Calculated properties

trigonal As5In6P (No. 156), -1.2% equibiaxial strain in (0001) / r2SCAN+D3(BJ)-ATM / theoretical band gap: 0.29 eV
PbCl2 (P42/mnm) / DFT-PBE / mean electronic relative permittivity: 4.024 / long-wavelength refractive index (mean over directions): 2.006 / birefringence (extraordinary less ordinary index): 0.047; vs experiment: PbCl2 (Pnma): electronic permittivity = 4.5 (square of refractive index); PbCl2 (cotunnite, Pnma): refractive index = 2.199 (at 589 nm)
SnGeSi6 (R3m) / DFT-HSE06 / theoretical band gap: 0.75 eV
triclinic BaFe2O8P2 (No. 2), +2.4% strain applied along the [010] axis / DFT-r2SCAN / largest spin moment on one atom: 3.647 μB / energy relative to the unstrained cell: -0.012 meV/atom / uniaxial stress, positive in tension: -0.173 GPa; vs experiment: unstrained BaFe2O8P2 (R-3): ordered moment = 5 μB (for Fe, powder neutron diffraction)
trigonal HfS4Sn (No. 156) / DFT (LDA) / theoretical band gap: 0.87 eV
monoclinic GeHfNiSi (No. 6) / DFT-PBEsol / volume: 15.3 Å³/atom
tetragonal Co2FeMn (No. 123) / DFT-PBE / volume: 11.7 Å³/atom
LiCuS (P63/mmc), +1% biaxial strain in the (0001) plane / PBE+D3 / hole mass (harmonic mean over directions): 0.295 m_e / energy relative to the unstrained cell: 2.242 meV/atom / mean in-plane stress, positive in tension: 2.441 GPa
tetragonal O4TiV (No. 113), +1% equibiaxial strain in (001) / DFT-PBE / net magnetic moment: 0.17 μB/atom
GeBiSbTe4, sheet / HSE06@PBE / electron affinity: 3.99 eV
monoclinic Al3In2N8Sc3 (No. 12) / DFT-PBEsol / shortest distance from N to its first shell of neighbours: 2.021 Å / longest distance from N to its first shell of neighbours: 2.366 Å
Co3ZnC (Pm-3m) / WC / density of states within about 0.2 eV of the Fermi level: 0.756 states/eV per atom / spin polarisation near the Fermi level: -52.83 % / largest spin moment on one atom: 0.373 μB